We ran HSE06 on Tl2Ga2AlSb5 (No. 160) and found that its mean atomic volume is 32.1 Å³/atom.
We ran rVV10 on Ti3Ru (No. 225) (remark: doubtful) and found that its mean atomic volume is 15.8 Å³/atom.
When Cs2KTlF4 (No. 8) is calculated with PET-MAD-S 1.6 (machine-learned potential), the mean atomic volume is 24.6 Å³/atom.
We ran LDA on L12 Ni3Si and found that its mean atomic volume is 10.1 Å³/atom.
When Ga5AlP4As2 (No. 25) is calculated with N12, the mean atomic volume is 20.7 Å³/atom.
We ran PET-OMat-S (machine-learned potential) on Lu2BiAsO8 (No. 5) (+1.2% isotropic strain within the (001) plane) (remark: doubtful: the cells may differ in a second way, such as a distortion that only some of them made, so their differences needn't come from the stated change) and found that its mean atomic volume is 12.4 Å³/atom.
When SrNbNiAs2 (I-4m2) is calculated with r²SCAN, the mean atomic volume is 20.8 Å³/atom.
We ran rVV10 on ordered Sr0.25Ca0.75Cl2 (No. 221) and found that its mean atomic volume is 25.8 Å³/atom.
When SrPt2ZnMg (No. 119) is calculated with r2SCAN+SOC, the mean atomic volume is 20.4 Å³/atom.
When InAl4PSb4 (No. 82) is calculated with PET-MAD-S 1.6 (machine-learned potential), the mean atomic volume is 28.3 Å³/atom.
We ran HSE06 on CsCl-type CoSi and found that its mean atomic volume is 10.5 Å³/atom.
When WAlO4 (C2/m) (+1% biaxial strain in the (001) plane) is calculated with r²SCAN, the mean atomic volume is 10.0 Å³/atom. Experiment gives unstrained WAlO4 (C2/m) a volume of 9.78 Å³/atom (diffraction).